Computed values

DFT (PBEsol) run on VZn3 (No. 221) finished: unit-cell parameter a = 3.765 angstrom, density ρ = 7.685 g/cm^3, average nearest-neighbor distance = 2.663 angstrom, shortest center-to-vertex distance in the V coordination polyhedron = 2.663 angstrom, maximum distance from V to its first-shell neighbors = 2.663 angstrom [experiment: a = 3.848 Å (diffraction)]
PET-MAD-S 1.6 (machine-learned potential) run on ordered Mg0.5Cd0.5Se (No. 115) finished: directionally averaged lattice thermal conductivity κ_L at 300 K = 8.745 W/(m·K), phonon thermal conductivity κ_ph in the plane normal to c at 300 K = 9.440 W/(m·K), κ_ph ∥ c at 300 K = 7.354 W/(m·K), mean κ_lat of the monoisotopic crystal at T = 300 K = 9.138 W/(m·K)
DFT (PBEsol) run on AlBAs2 (No. 115) finished: bulk elastic modulus = 96 GPa
DFT (PBEsol) run on NbTiCN (No. 156) finished: room-temperature resistivity = 36.4 μΩ·cm
DFT (r2SCAN) run on NaCl-type YS, pressurized to 1 GPa finished: density of electronic states g(E) within roughly 0.2 eV on either side of the Fermi level = 0.434 states/eV per atom, average v_F = 9.117 10⁵ m/s
r2SCAN+D4 run on tetragonal CsAuI3 perovskite (I4/mmm) finished: CBM effective mass = 0.15 m₀
PBE+D3(BJ) run on H2CdO2 (P-3m1), +2% biaxial strain in the (0001) plane, other dimensions held (remark: doubtful) finished: shortest center-to-vertex distance in the O coordination polyhedron = 0.969 angstrom, maximum distance from O to its first-shell neighbors = 0.969 angstrom
DFT (PBEsol) run on löllingite-type RuAs2, (100)-plane biaxial strain: -1.5% finished: volume = 16.2 A^3/atom [experiment: unstrained RuAs2 (Pnnm): volume = 16.61 Å³/atom (diffraction)]
DFT (PBEsol) run on LiBeP (No. 129) finished: elastic tensor component C33 = 117.0 GPa, elastic tensor component C44 = 42.65 GPa, Voigt-Reuss-Hill Poisson ratio ν_VRH = 0.215, aggregate compressional wave velocity V_P = 7.845 km s⁻¹, speed of sound (shear waves, polycrystal) = 4.726 km s⁻¹, θ_D from the mean sound velocity = 665.9 K
RPBE run on InAlSb2 (P3m1) finished: CBM effective mass = 0.06 m₀
PBEsol on HSE06 bands with spin–orbit coupling run on wurtzite BP, (11-20)-plane biaxial strain: -3.6% (remark: doubtful) finished: electron mobility (directional average, 300 K) = 873.4 cm²/(V s), μ_n (∥ strain plane, avg., 300 K) = 329.6 cm²/(V s), out-of-plane component of the electron mobility μ_n under in-plane strain (300 K) = 1961 cm²/(V s), p-type carrier mobility at 300 K, perpendicular to the plane of applied strain = 3434 cm²/(V s) [experiment: unstrained BP (F-43m): electron mobility = 120 cm²/(V s) (300 K, drift mobility, purest material); unstrained BP (zincblende, F-43m): hole mobility = 500 cm²/(V s) (300 K, heavy holes)]
DFT (PBE) run on BGaP2 (No. 115) finished: formation energy per atom = -0.18 eV/atom
DFT (PBE) run on LaNi2B2C (No. 139) finished: density of electronic states g(E) within roughly 0.2 eV on either side of the Fermi level = 0.388 states/eV per atom
DFT (r2SCAN) run on fcc Ca, (111) in-plane biaxial strain of +2%, no out-of-plane cell relaxation finished: room-temperature resistivity = 5.4 μΩ·cm [experiment: unstrained Ca (FCC, Fm-3m): resistivity = 3.4 μΩ cm (298 K)]
DFT (r2SCAN) run on face-centered cubic Ir finished: θ_D from the mean sound velocity = 448.5 K [experiment: Debye temperature = 420 K (low-temperature value)]
DFT (r2SCAN) run on RuRh (No. 166) (remark: without LO-TO splitting) finished: highest optical phonon frequency at Γ = 206 1/cm
DFT (PBEsol) run on 2H-Si, ε = +2.4% along [11-20], all other strain components zero (remark: doubtful: the gap is so narrow that the bands may be crossed or inverted) finished: calculated smallest direct gap = 0.667 eV [experiment: unstrained Si (Fd-3m): smallest direct gap = 3.4 eV (300 K)]
MS2 run on ordered Ge0.75Si0.25 (No. 115), uniaxial [001] strain of +1.5% finished: volume = 22.2 A^3/atom
GFN1-xTB (tight binding) run on RuO2 (No. 136), (001)-plane biaxial strain: -3% finished: elastic strain energy = 18.26 meV/atom, mean in-plane stress σ_∥ (positive = tensile) = -10.30 GPa
DFT (r2SCAN) run on α-GeTe (R3m) finished: lowest Γ-point phonon frequency excluding acoustic modes (imaginary reported as negative) = 103.9 1/cm
MACE-MPA-0 (machine-learned potential) run on BeSTe4 (No. 82) finished: lowest Γ-point phonon frequency excluding acoustic modes (imaginary reported as negative) = -66.35 1/cm
GW (G0W0 from PBE) run on ordered Ga0.5Al0.5As (No. 115), in the unit cell of GaAlP2 finished: calculated VBM–CBM gap = 1.75 eV
DFT (LDA) run on Na4IBr3 (Pm-3m) finished: volume = 25.9 A^3/atom
HSE06@PBE run on BeSO4 (No. 82), (001)-plane biaxial strain: +1.2% finished: calculated smallest direct gap = 9.133 eV